First-principles data

| formula | symmetry | system | experiment | method | remark | energy of formation [eV/atom] |
|---|---|---|---|---|---|---|
| ordered Ga₀.₂₅Al₀.₇₅N | Cm | - | - | DFT-PBE | - | -1.17 |
| B2 ScAg | Pm-3m | - | formation enthalpy = -52.5 kJ/mol | PW91 | - | -0.31 |
| CaF2-type NiSi₂ | - | - | formation enthalpy = -86.5 kJ/mol (298 K) | DFT (LDA) | doubtful: it includes the strain energy of another functional's geometry | -0.44 |
| InGa2AlO6 | Cm | - | - | DFT (LDA) | doubtful: it includes the strain energy of another functional's geometry | -2.30 |
| pyrite-type PtP₂ | Pa-3 | - | - | RPBE | doubtful: it includes the strain energy of another functional's geometry | -0.64 |
| full-Heusler MnNi₂Sb | - | - | - | DFT (LDA) | - | -0.03 |
| B2 BeNi | - | - | - | DFT (LDA) | doubtful: it includes the strain energy of another functional's geometry | -0.50 |
| Na₄TiO₄ | P-1 | - | - | SevenNet-0 (machine-learned potential) | - | -2.16 |
| YMnAl | P4/nmm | - | - | DFT-PBEsol | - | -0.16 |
| FeB-type HfSi | - | - | formation enthalpy = -142 kJ/mol (298 K) | DFT (r2SCAN) | doubtful: it includes the strain energy of another functional's geometry | -0.86 |
| In₃Ga₂Al₃P₃N₅ | Cm | - | - | PBEsol+D3(BJ) | doubtful: it includes the strain energy of another functional's geometry | -0.34 |
| Li₂BaGa₂ | I4/mmm | - | - | WC | doubtful: it includes the strain energy of another functional's geometry | -0.35 |
| ordered Ga₀.₅In₁.₅O₃ | R3 | - | - | vdW-DF-cx | - | -1.76 |
| cubic BAs | F-43m | - | - | DFT (LDA) | doubtful: it includes the strain energy of another functional's geometry | -0.03 |
| ordered Zr₀.₅Ti₀.₅Se₂ | - | nanosheet | - | DFT (LDA) | doubtful: it includes the strain energy of another functional's geometry | -1.15 |
| Sn₃S₂Se₄ | Cm | - | - | r2SCAN+rVV10 | doubtful: it includes the strain energy of another functional's geometry | -0.48 |
| Ti₃Co₂NiGeSi₂ | Pm | - | - | MACE-MPA-0 (machine-learned potential) | - | -0.74 |
| Sc₂O₃ | C2/m | - | Sc2O3 (Ia-3): formation enthalpy = -455.4 kcal/mol (298 K) | DFT (r2SCAN) | - | -3.79 |
| PtCuAl₄ | R-3m | - | - | DFT-PBE | doubtful: it includes the strain energy of another functional's geometry | -0.46 |
| Ti₂VMoSi₈ | C222 | - | - | DFT-PBE | - | -0.50 |
| LiAlS₂ | R3m | - | - | PET-OMAD-S (machine-learned potential) | - | -1.15 |
| In₅AlN₄As₂ | Cm | - | - | SCAN | doubtful: it includes the strain energy of another functional's geometry | -0.16 |
| ordered ZnTe₀.₇₅Se₀.₂₅ | P-43m | - | - | MACE-MPA-0 (machine-learned potential) | - | -0.54 |
| CaCd₃Si | P4/nmm | - | - | DFT-PBEsol | - | -0.15 |
| YNi₄B | P6/mmm | - | - | DFT-PBEsol | - | -0.51 |
| NbSe₂ | R-3m | - | - | optB88-vdW | - | -0.83 |
| CoCu₃ | Cmcm | - | - | MACE-MPA-0 (machine-learned potential) | - | 0.11 |
| W2Mo | Fmmm | - | - | PET-OMAD-S (machine-learned potential) | - | 0.00 |
| GaSe | P-6m2 | sheet, 1 layer | - | PBE+D3(BJ) | - | -0.50 |
| MgTe | Fm-3m | - | MgTe (P63mc): formation enthalpy = -208 kJ/mol (powder, tabulated experimental enthalpy) | DFT (r2SCAN) | - | -0.98 |
| Ga2AlNAs2 | I-4m2 | - | - | PBEsol+D3(BJ) | doubtful: it includes the strain energy of another functional's geometry | -0.17 |
| KYS₂ | R-3m | - | - | revPBE | doubtful: it includes the strain energy of another functional's geometry | -1.86 |